First-principles data

1. FeTaTe3 (P21/m): BEEF-vdW electronic density of states near the Fermi level (within about 0.2 eV) 0.540 states/eV per atom, electron spin polarization in an energy window around EF 0.35 %, largest local spin magnetic moment μ_spin 2.118 μ_B
2. Y2PdSe (R-3m, rhombohedral): WC electronic density of states near the Fermi level (within about 0.2 eV) 0.696 states/eV per atom, average electron speed at the Fermi level 3.465 10⁵ m/s
3. TiIn (Pmma, orthorhombic), (100) facet, slab thickness = 9.7 Å: PET-OMat-S (machine-learned potential) surface formation energy 0.87 J m-2
4. Ti6CN2 (P42/mnm, tetragonal), (001) facet, slab thickness = 18.2 Å: mBEEF calculated bandgap 0.00 eV
5. Mn2Pt6Ni (Fmmm, orthorhombic), (001) facet, slab thickness = 11.6 Å: PBEsol (remark: not the ground state) WF 5.26 eV
6. ZnCd3Hg2S4Se2 (P1, triclinic): HSE06 calculated bandgap 1.30 eV
7. Co3Cu (P4/mmm, tetragonal), (110) facet, slab thickness = 8.7 Å: PBEsol net magnetic moment μ 1.27 μ_B/atom
8. Ti2Se (C2/m, monoclinic), (100) facet, slab thickness = 13.7 Å: r²SCAN surface formation energy 1.01 J m-2
9. Ba2Pt3PdZn4 (P-4m2, tetragonal): vdW-DF-cx electronic density of states near the Fermi level (within about 0.4 eV) 0.344 states/eV per atom
10. ordered YGa0.2Al0.8 (P4/mmm, tetragonal), (110) facet, slab thickness = 10.1 Å: HSE12s (remark: doubtful: it includes the strain energy of another functional's geometry) surface formation energy 1.13 J m-2
11. Mg3Pd3Ga2 (Cmcm, orthorhombic): HSE06 (remark: doubtful: it includes the strain energy of another functional's geometry) formation energy per atom -0.68 eV per atom
12. scheelite-type BaWO4, substitutional nickel on the tungsten site (Ni(W)), 1/8 substitution: r2SCAN+rVV10 substitution energy E_sub 10.96 eV
13. ZnYInGeN4 (C2, monoclinic): TPSSh (remark: doubtful: it includes the strain energy of another functional's geometry) mixing enthalpy with respect to I-42m ZnY2GeN4 and I-42m ZnIn2GeN4 -18.43 meV/atom
14. ordered Ta0.6Nb0.4N (P-6m2, hexagonal), neutral tantalum antisite on the niobium site (Ta(Nb)), simulation box of 40 atoms: r2SCAN-L electronic density of states near the Fermi level (within about 0.4 eV) 0.082 states/eV per atom
15. AgHS (Aem2), sheet, 1 layer: GW (G0W0 from r2SCAN) calculated bandgap 3.75 eV
16. Ta2WGe6 (C222, orthorhombic), substitutional bismuth on the germanium site (Bi(Ge)) (next to 5 Ge, 2 Ta and 3 W), 1/24 substitution: r2SCAN+rVV10 electronic density of states near the Fermi level (within about 0.4 eV) 0.319 states/eV per atom
17. Ba2SrFeO6 (I4/m, tetragonal), (100) facet, slab thickness = 8.8 Å: r²SCAN largest local spin magnetic moment μ_spin 2.537 μ_B
18. Cu2SiS3 (Imm2, orthorhombic), (100) facet, slab thickness = 10.9 Å: LDA calculated minimum direct energy gap 0.873 eV; vs expt.: bulk Cu2SiS3 (Cc): band gap = 2.56 eV (powder)
19. TaWSi4 (C2/m, monoclinic): PBEsol electronic density of states near the Fermi level (within about 0.4 eV) 0.247 states/eV per atom
20. CaCu3O4 (Cmmm, orthorhombic), substitutional sulfur on the oxygen site (S(O)), 12.5% S-doped: r²SCAN lattice constant a 5.692 angstrom, b 11.28 angstrom, cell length c 3.375 angstrom, average distance from the dopant site to its 3 nearest neighbors 2.242 angstrom, change in cell volume per atom 9.783 %
21. V4GaGeC2 (P-6m2, hexagonal), (11-20) facet, slab thickness = 7.3 Å: LDA (remark: doubtful: it includes the strain energy of another functional's geometry) surface formation energy 3.03 J m-2
22. Fe2CoGe (F-43m), Bi substituting for Co, 1 in 8: r²SCAN electronic density of states near the Fermi level (within about 0.4 eV) 0.524 states/eV per atom, electron spin polarization in an energy window around EF -32.42 %, total magnetization of the cell 48.79 μ_B, largest local spin magnetic moment μ_spin 2.985 μ_B
23. Nb2VGa3F18 (P-1, triclinic): WC (remark: doubtful) effective mass of electrons 3.49 m0
24. HfPtPdCu (I-4m2, tetragonal), (100) facet, slab thickness = 7.9 Å: r2SCAN+SOC WF 4.49 eV